Simulation summary

* cubic Mg3Cu3As4 [P-43m, cubic], +3% equibiaxial strain in (001), other strain components zero: revPBE+D3(BJ) density of states within about 0.2 eV of the Fermi level 0.537 states/eV per atom
* PbSi3C2Ge2 [Cmm2]: WC density of states within about 0.2 eV of the Fermi level 0.273 states/eV per atom
* trigonal CrCdSTe [P3m1, trigonal], +1% axial strain in the [1-100] direction: r²SCAN density of states within about 0.2 eV of the Fermi level 0.390 states/eV per atom, mean Fermi velocity 3.735 10⁵ m/s, spin polarisation near the Fermi level 39.50 %, largest spin moment on one atom 3.631 μB
* trigonal AuCuSb2 [P-3m1, trigonal]: revPBE+D3(BJ) density of states within about 0.2 eV of the Fermi level 0.417 states/eV per atom, mean Fermi velocity 8.133 10⁵ m/s
* cubic AuZn [Pm-3m, cubic], using the MnZn cell parameters: GGA-PBE density of states within about 0.2 eV of the Fermi level 0.209 states/eV per atom, mean Fermi velocity 15.06 10⁵ m/s
* rock-salt lanthanum monosulfide [Fm-3m, cubic]: GGA-PBEsol density of states within about 0.2 eV of the Fermi level 0.547 states/eV per atom, mean Fermi velocity 7.217 10⁵ m/s, melting point 2628 K; vs experimental value: melting point = 2453 K (thermal analysis)
* Zn2SSe [R-3m]: WC density of states within about 0.2 eV of the Fermi level 0.228 states/eV per atom, mean Fermi velocity 4.060 10⁵ m/s
* L10 MnGa [P4/mmm, tetragonal]: DFT-LDA density of states within about 0.2 eV of the Fermi level 0.513 states/eV per atom, mean Fermi velocity 4.849 10⁵ m/s, spin polarisation near the Fermi level -29.42 %, largest spin moment on one atom 2.462 μB
* rhombohedral Zr6CN3 [R3, rhombohedral], -4.5% equibiaxial strain in (0001), other strain components zero: GGA-PBE density of states within about 0.2 eV of the Fermi level 0.594 states/eV per atom, energy relative to the unstrained cell 95.11 meV/atom, mean in-plane stress, positive in tension -25.12 GPa
* tetragonal RuNbN2 [P4/mmm, tetragonal]: GGA-PBEsol density of states within about 0.2 eV of the Fermi level 0.553 states/eV per atom, mean Fermi velocity 3.939 10⁵ m/s
* cubic rhodium monotelluride (RhTe) [F-43m, cubic]: r²SCAN density of states within about 0.2 eV of the Fermi level 0.874 states/eV per atom, mean Fermi velocity 6.733 10⁵ m/s, energy relative to the P63/mmc structure 210.7 meV/atom
* orthorhombic ordered Si1.5Ge0.5C [Imm2, orthorhombic], +1.6% axial strain in the [100] direction: LAK density of states within about 0.2 eV of the Fermi level 0.122 states/eV per atom
* orthorhombic MnVO4 [Cmmm, orthorhombic]: DFT-LDA density of states within about 0.2 eV of the Fermi level 0.538 states/eV per atom, spin polarisation near the Fermi level -31.96 %, largest spin moment on one atom 2.415 μB
* trigonal TiSi2C2Sn [P3m1, trigonal]: GGA-PBE density of states within about 0.2 eV of the Fermi level 0.451 states/eV per atom, largest spin moment on one atom 0.107 μB
* TaWS4, free-standing 2D crystal: GGA-PBE density of states within about 0.2 eV of the Fermi level 0.407 states/eV per atom
* trigonal NbSn2S3Se3 [P3m1, trigonal]: rev-vdW-DF2 density of states within about 0.2 eV of the Fermi level 0.310 states/eV per atom
* trigonal ordered SnS1.5Se0.5 [P3m1, trigonal]: DFT-LDA density of states within about 0.2 eV of the Fermi level 0.401 states/eV per atom
* trigonal ordered NaGaS0.5Se1.5 [P3m1, trigonal]: DFT-LDA density of states within about 0.2 eV of the Fermi level 0.959 states/eV per atom
* purple plague (AuAl2) [Fm-3m], at 12 GPa: GGA-PBEsol density of states within about 0.2 eV of the Fermi level 0.288 states/eV per atom, mean Fermi velocity 10.98 10⁵ m/s
* hexagonal Ag2CuSn [P-6m2, hexagonal]: GGA-PBEsol (remark: doubtful) density of states within about 0.2 eV of the Fermi level 0.333 states/eV per atom
* monoclinic ordered CoNiGe0.5Si1.5 [Pm, monoclinic]: DFT-LDA density of states within about 0.2 eV of the Fermi level 0.364 states/eV per atom
* IrCoAl2 [P4/mmm], +2.4% uniaxial strain along [001]: GGA-PBEsol density of states within about 0.2 eV of the Fermi level 0.371 states/eV per atom, mean Fermi velocity 3.529 10⁵ m/s, spin polarisation near the Fermi level 22.85 %, largest spin moment on one atom 0.204 μB, energy relative to the unstrained cell 5.828 meV/atom, uniaxial stress, positive in tension 5.702 GPa
* trigonal SnReSTe3 [P3m1, trigonal]: DFT-LDA density of states within about 0.2 eV of the Fermi level 0.616 states/eV per atom
* TaSnSe4, sheet: GGA-PBE density of states within about 0.2 eV of the Fermi level 0.419 states/eV per atom
* orthorhombic LaNiGa2 [Cmmm, orthorhombic]: LDA (VWN) density of states within about 0.2 eV of the Fermi level 0.732 states/eV per atom
* TaNbMo2Se8, sheet, +1.5% uniaxial strain in its plane, at right angles to a shortest lattice vector: GGA-PBE density of states within about 0.2 eV of the Fermi level 0.591 states/eV per atom, energy relative to the unstrained cell 2.169 meV/atom, uniaxial stress, positive in tension 1.325 N/m
* orthorhombic Co3Ag [Pmmm, orthorhombic], +3% equibiaxial strain in (001), other strain components zero: GGA-PBEsol density of states within about 0.2 eV of the Fermi level 1.133 states/eV per atom, mean Fermi velocity 2.726 10⁵ m/s, spin polarisation near the Fermi level -72.24 %, largest spin moment on one atom 1.737 μB, mean in-plane stress, positive in tension 11.07 GPa
* TaNbO2S2 [Cm]: r²SCAN+rVV10 density of states within about 0.2 eV of the Fermi level 0.386 states/eV per atom
* Sr2ZrTaO6 [P4/mmm], on the lattice of Ba2ZrTaO6: r²SCAN+rVV10 density of states within about 0.2 eV of the Fermi level 0.204 states/eV per atom
* rhombohedral SnCdSeTe [R3m, rhombohedral]: r²SCAN+rVV10+SOC density of states within about 0.2 eV of the Fermi level 0.084 states/eV per atom
* hexagonal molybdenum mononitride (MoN) [P63/mmc, hexagonal]: r²SCAN density of states within about 0.2 eV of the Fermi level 0.356 states/eV per atom, energy relative to the P63mc structure 11.91 meV/atom
* hexagonal Na2Hg2CSe [P-6m2, hexagonal]: r²SCAN density of states within about 0.2 eV of the Fermi level 0.203 states/eV per atom